Calculated properties

1. SbNbF8 in Cmmm: PBE+D3(BJ) directionally averaged hole effective mass (harmonic mean) 1.709 m₀
2. monoclinic SiS₂ (silicon disulfide) in No. 5: GGA-PBE directionally averaged hole effective mass (harmonic mean) 1.530 m₀
3. tetragonal ordered Hf₀.₅Ti₀.₅O₂ in No. 125, -2.4% (001) biaxial strain: GGA-PBEsol (remark: doubtful) directionally averaged hole effective mass (harmonic mean) 3.196 m₀, strain-induced change in total energy 18.32 meV atom⁻¹
4. rhombohedral LiAgCl₂ in No. 166: PW91 (remark: doubtful) directionally averaged hole effective mass (harmonic mean) 2.046 m₀
5. rhombohedral Li₈HfO₆ in No. 148, at p = 2.5 GPa: r²SCAN directionally averaged hole effective mass (harmonic mean) 1.329 m₀
6. WMo3Se2Te6 in Imm2, +2.25% shear strain between [001] and [100]: GGA-PBE (remark: doubtful) directionally averaged hole effective mass (harmonic mean) 0.747 m₀
7. NaLiS2 in P-6m2: GGA-PBE directionally averaged hole effective mass (harmonic mean) 1.487 m₀
8. tetragonal CaO₂ (calcium peroxide) in No. 139: DFT-LDA (remark: doubtful) directionally averaged hole effective mass (harmonic mean) 1.806 m₀
9. triclinic ordered Sn₀.₂₅Ge₀.₂₅Si₀.₅O₂ in No. 1, [001] axis strained by +1.5%, remaining dimensions unchanged: GLLB-SC (remark: doubtful) directionally averaged hole effective mass (harmonic mean) 3.343 m₀
10. orthorhombic Na₂SO₄ (sodium sulfate) in No. 63: optB88-vdW directionally averaged hole effective mass (harmonic mean) 3.611 m₀
11. tetragonal Ba₂TiSnO₆ in No. 123, +1.5% axial strain in the [110] direction: r²SCAN (remark: doubtful) directionally averaged hole effective mass (harmonic mean) 1.273 m₀
12. fluorite-type strontium chloride in No. 225: r²SCAN+D3(BJ)-ATM directionally averaged hole effective mass (harmonic mean) 1.071 m₀
13. orthorhombic Pb₂BiTaO₆ in No. 25: r²SCAN (remark: doubtful) directionally averaged hole effective mass (harmonic mean) 1.469 m₀
14. monoclinic SnCSi₂O₈ in No. 5, -2.25% (001) biaxial strain, out-of-plane dimension fixed: SCAN (remark: doubtful) directionally averaged hole effective mass (harmonic mean) 3.443 m₀
15. monoclinic AlB₄N₃As₂ in No. 8: rev-vdW-DF2 directionally averaged hole effective mass (harmonic mean) 0.448 m₀
16. Sc2AlGaO6 in R-3, at 15 GPa: GGA-PBEsol directionally averaged hole effective mass (harmonic mean) 1.084 m₀
17. WZ indium phosphide: DFT-LDA directionally averaged hole effective mass (harmonic mean) 0.145 m₀; vs lab value: InP (P63mc): hole mass 0.81 m_e (nanostructure, along c, magneto-photoluminescence up to 29 T)
18. monoclinic YAl₂BN₄ in No. 8, at p = 6 GPa: GGA-PBEsol directionally averaged hole effective mass (harmonic mean) 0.763 m₀
19. tetragonal CsLiSnN₂ in No. 115, +0.5% (001) biaxial strain: PBEsol+D3(BJ) directionally averaged hole effective mass (harmonic mean) 1.405 m₀, strain-induced change in total energy 0.430 meV atom⁻¹, average in-plane stress (tensile positive) 0.713 GPa
20. ordered Sn₀.₂₅Ge₀.₇₅Se, 2D slab: GGA-PBE directionally averaged hole effective mass (harmonic mean) 0.212 m₀
21. 21R-silicon carbide, +1.5% (11-20) biaxial strain: PBE+D3 directionally averaged hole effective mass (harmonic mean) 0.672 m₀, strain-induced change in total energy 7.986 meV atom⁻¹, average in-plane stress (tensile positive) 7.861 GPa; vs lab value: unstrained SiC (6H, P63mc): hole mass 1 m_e (single overall value)
22. trigonal GeTi₃O₈ in No. 149, [0001] axis strained by -4.5%, remaining dimensions unchanged: r²SCAN (remark: doubtful) directionally averaged hole effective mass (harmonic mean) 2.624 m₀
23. Zn2TeSe in P3m1: GLLB-SC directionally averaged hole effective mass (harmonic mean) 0.264 m₀
24. tetragonal Sr₂AlNbO₆ (strontium aluminum niobate) in No. 123: LAK (remark: doubtful) directionally averaged hole effective mass (harmonic mean) 1.296 m₀
25. trigonal ordered Ge₀.₂₅Si₀.₇₅O₂ in No. 143, -1.5% (0001) biaxial strain, out-of-plane dimension fixed: r²SCAN directionally averaged hole effective mass (harmonic mean) 1.905 m₀, strain-induced change in total energy 2.288 meV atom⁻¹, average in-plane stress (tensile positive) -1.158 GPa
26. trigonal GaBN₂ in No. 156: mBJ directionally averaged hole effective mass (harmonic mean) 0.797 m₀
27. trigonal SnTiS₄ in No. 156, at the lattice parameters of SnGeS₄: r²SCAN directionally averaged hole effective mass (harmonic mean) 0.278 m₀
28. orthorhombic Ag₃PS₄ (silver thiophosphate) in No. 31: r²SCAN directionally averaged hole effective mass (harmonic mean) 0.868 m₀
29. CdSnSi2O7 in C2: GGA-PBE directionally averaged hole effective mass (harmonic mean) 1.894 m₀
30. orthorhombic BaMgTi₂O₆ in No. 25: rSCAN (remark: doubtful) directionally averaged hole effective mass (harmonic mean) 1.605 m₀
31. ordered W₀.₅Mo₀.₅Te₂, 2D slab: optB88-vdW directionally averaged hole effective mass (harmonic mean) 0.551 m₀
32. monoclinic ordered Cd₀.₅Zn₀.₅Se₀.₅Te₀.₅ in No. 6, -2% (001) biaxial strain: PBEsol+D3 directionally averaged hole effective mass (harmonic mean) 0.201 m₀